Simulation summary

- InBr (space group Cmcm): MS2 a-axis lattice constant 4.532 Å, b-axis lattice constant 12.161 Å, lattice parameter c 4.566 Å; vs experiment: a = 4.46, b = 12.39, c = 4.73 Å (diffraction, on the paper's own axes)
- CdI2-type MnI2: B3LYP (remark: it relaxed far from the starting structure) enthalpy of formation -0.9 eV atom⁻¹; vs experiment: formation enthalpy = -59.3 kcal/mol (298 K)
- GdPdBi (space group F-43m): r²SCAN+D4 spin magnetic moment μ_S on the gadolinium atom 7.07 μB
- α-LiBO2: vdW-DF3-opt2 a-axis lattice constant 5.863 Å, b-axis lattice constant 4.375 Å, lattice parameter c 6.348 Å, β angle 115.90 °; vs experiment: a = 5.853, b = 4.346 Å (monoclinic, infinite BO2 chains, single crystal, P2_1/c setting, single-crystal XRD, on the paper's own axes)
- chalcopyrite ZnSnAs2 (space group I-42d): r²SCAN+D4 enthalpy of formation -0.3 eV atom⁻¹; vs experiment: formation enthalpy = -58.6 kJ/mol
- wurtzite ZnO: HSE06+D3 (remark: without LO-TO splitting) ω_max(Γ) 566 cm-1; vs experiment: highest zone-centre phonon = 552 cm⁻¹ (the silent B1 mode, at 10 K, by inelastic neutron scattering, on a single crystal)
- B2 CsBr: revPBE+D3 static k value 8; vs experiment: static permittivity = 6.67
- L21 SnCuRh2: OFR2 a-axis lattice constant 6.131 Å; vs experiment: a = 6.146 Å (L21 Heusler, powder, 298 K)
- antifluorite Mg2Sn (space group Fm-3m): HSE06+D3 stiffness matrix element C33 94.9 GPa, stiffness matrix element C44 43.7 GPa, stiffness matrix element C66 43.7 GPa; vs experiment: C44 = 36.6 GPa (300 K)
- paraelectric SbSI: BEEF-vdW enthalpy of formation -0.3 eV atom⁻¹; vs experiment: SbSI (phase not stated): formation enthalpy = -25.4 kcal/mol (vapour pressure measurement)
- A15 V3Si: DFT-LDA G_iso 43.6 GPa, E (polycrystalline average) 123 GPa, isotropic transverse contraction ratio 0.408, stiffness matrix element C11 246 GPa, stiffness matrix element C12 212 GPa, stiffness matrix element C13 212 GPa; vs experiment: Young's modulus = 213 GPa (ultrasonic), Poisson's ratio = 0.298, C11 = 287.3 GPa (A15, single crystal, 298 K), C12 = 151 GPa (A15, single crystal, 77 K)
- CsCl-type RuSc: HSE06 hybrid DFT cell volume per atom 16 Å³/atom; vs experiment: volume = 16.43 Å³/atom (diffraction)
- CuMnO2 (space group C2/m): vdW-DF3-opt2, Reuss's bound, as under hydrostatic pressure K_0 106 GPa; vs experiment: bulk modulus = 116 GPa (monoclinic distorted delafossite, powder, synchrotron XRD in diamond anvil cell)
- perovskite RbMnF3 (space group Pm-3m), on the r2SCAN+U structure: r²SCAN+U with independent particles and r²SCAN+U's gap, at 589 nm refractive index 1.55, birefringence Δn 0.000; vs experiment: refractive index = 1.483 (powder, at 589 nm, grain immersion)
- cubic SrCl2: DFT-LDA G_iso 16.8 GPa, E (polycrystalline average) 44.8 GPa, isotropic transverse contraction ratio 0.331, stiffness matrix element C11 81.9 GPa, stiffness matrix element C12 25.2 GPa, stiffness matrix element C13 25.2 GPa; vs experiment: shear modulus = 16.1 GPa (fluorite), Poisson's ratio = 0.313 (fluorite, 300 K, Hill average of single-crystal constants, pulse ultrasonic elastic constants), C11 = 70.2 GPa (195 K, ultrasonic pulse echo), C12 = 16.4 GPa (195 K, ultrasonic pulse echo)
- CsB3O5 (space group P2_12_12_1, No. 19), on the r2SCAN structure: DD-r²SCANH with spin-orbit coupling computed band-gap energy 9.7 eV; vs experiment: optical gap = 7.42 eV (absorption edge)
- TaCl5 (space group C2/m, No. 12): revPBE (remark: it relaxed far from the starting structure) a-axis lattice constant 23.062 Å, b-axis lattice constant 20.703 Å, lattice parameter c 7.774 Å, β angle 91.66 °
- Th3Si2 (space group P4/mbm): revPBE cell volume per atom 26 Å³/atom; vs experiment: volume = 25.50 Å³/atom (diffraction)
- Cu3N (space group Pm-3m): LAK (remark: without LO-TO splitting) ω_max(Γ) 632 cm-1; vs experiment: Cu3N (cubic anti-ReO3, Pm-3m): highest zone-centre phonon = 629.1 cm⁻¹ (film, FTIR reflectivity and transmissivity)
- herzenbergite (SnS): revPBE enthalpy of formation -0.4 eV atom⁻¹; vs experiment: formation enthalpy = -100 kJ/mol (298 K)
- rock-salt SnTe (space group Fm-3m): RPBE a-axis lattice constant 6.486 Å; vs experiment: a = 6.32 Å (rock salt)
- Zn2EuP2 (space group P-3m1, No. 164): AM05 spin magnetic moment μ_S on the europium atom 6.67 μB
- B1 LiCl: r²SCAN+rVV10 cell volume per atom 16 Å³/atom; vs experiment: volume = 17.00 Å³/atom (diffraction)
- chalcopyrite GaCuTe2: B3LYP G_iso 25.7 GPa, E (polycrystalline average) 64.5 GPa, isotropic transverse contraction ratio 0.253, stiffness matrix element C11 65.9 GPa, stiffness matrix element C12 31.5 GPa, stiffness matrix element C13 32.4 GPa; vs experiment: Young's modulus = 60.4 GPa (chalcopyrite, ultrasound)
- Hf2La2O7 pyrochlore: BEEF-vdW a-axis lattice constant 10.861 Å; vs experiment: a = 10.792 Å (polycrystal, 295 K, synchrotron X-ray diffraction)
- BaV2O6·H2O (space group P212121): BLYP (remark: it relaxed far from the starting structure) a-axis lattice constant 7.554 Å, b-axis lattice constant 9.229 Å, lattice parameter c 10.758 Å
- rocksalt LiI: r²SCAN+D4 computed band-gap energy 5.0 eV; vs experiment: band gap = 6.1 eV (rock salt, mostly low-temperature values)
- InNaSe2 (space group R-3m, No. 166): r²SCANh computed band-gap energy 2.0 eV
- hexagonal Na3Sb (space group P63/mmc), on the r2SCAN+rVV10 structure: QSGW with the vertex computed smallest valence-to-conduction band separation at the same k-point 1.62 eV; vs experiment: band gap = 1.1 eV (α)
- half-Heusler HfNiSn (space group F-43m): revPBE computed smallest valence-to-conduction band separation at the same k-point 1.15 eV
- ilmenite FeTiO3 (space group R-3): r²SCAN+D4 a-axis lattice constant 5.084 Å, lattice parameter c 13.729 Å; vs experiment: a = 5.09, c = 14.06 Å (E2_2)
- MoCeO4Cl (space group Pc, No. 7): r²SCANh spin magnetic moment μ_S on the cerium atom 0.95 μB, spin magnetic moment μ_S on the molybdenum atom 0.00 μB